PBE+D3 run on rutile-type silicon(IV) oxide finished: calculated band gap = 5.3 eV [lab value: optical gap = 8.75 eV (single crystal, 290 K, optical absorption threshold)]